First-principles data

orthorhombic iron diselenide by MS2 => second-order elastic constant C33 232 GPa, second-order elastic constant C44 74.0 GPa, second-order elastic constant C66 118 GPa
sodium iodide [Fm-3m, cubic] by BEEF-vdW => second-order elastic constant C33 32.4 GPa, second-order elastic constant C44 8.1 GPa, second-order elastic constant C66 8.1 GPa [measured: C44 7.37 GPa (single crystal, 293 K, ultrasonic)]
FeSi-type cobalt monosilicide by vdW-DF3-opt2 => second-order elastic constant C33 374 GPa, second-order elastic constant C44 122 GPa, second-order elastic constant C66 122 GPa [measured: C44 115.9 GPa (single crystal, 300 K)]
iridium by r2SCAN0 => second-order elastic constant C33 718 GPa, second-order elastic constant C44 333 GPa, second-order elastic constant C66 333 GPa [measured: C44 270 GPa (0 K)]
BaSO4 [Pnma] by r2SCAN+D4 => second-order elastic constant C33 114 GPa, second-order elastic constant C44 8.0 GPa, second-order elastic constant C66 27.2 GPa
Ta4AlC3 MAX phase by revPBE => second-order elastic constant C33 366 GPa, second-order elastic constant C44 168 GPa, second-order elastic constant C66 142 GPa
szomolnokite (FeSO4·H2O) [C2/c] by BLYP => second-order elastic constant C33 58.2 GPa, second-order elastic constant C44 20.7 GPa, second-order elastic constant C66 30.2 GPa
rhombohedral dibismuth triselenide [R-3m, rhombohedral] by vdW-DF3-opt2 => second-order elastic constant C33 43.0 GPa, second-order elastic constant C44 26.2 GPa, second-order elastic constant C66 30.3 GPa
caesium silver bismuth chloride double perovskite by GGA-PBE => second-order elastic constant C33 33.0 GPa, second-order elastic constant C44 7.5 GPa, second-order elastic constant C66 7.5 GPa [measured: C44 8.6 GPa (give or take 1, at 293 K, by Brillouin light scattering, on a single crystal)]
lithium azide [C2/m, monoclinic] by PBE0 => second-order elastic constant C33 146 GPa, second-order elastic constant C44 2.5 GPa, second-order elastic constant C66 16.1 GPa
Be4Si2O7(OH)2 [Cmc2_1, orthorhombic] by vdW-DF-cx => second-order elastic constant C33 219 GPa, second-order elastic constant C44 89.5 GPa, second-order elastic constant C66 60.5 GPa
rock-salt sodium bromide by r²SCAN => second-order elastic constant C33 47.3 GPa, second-order elastic constant C44 10.9 GPa, second-order elastic constant C66 10.9 GPa [measured: C44 9.7 GPa (rock-salt, single crystal, 293 K)]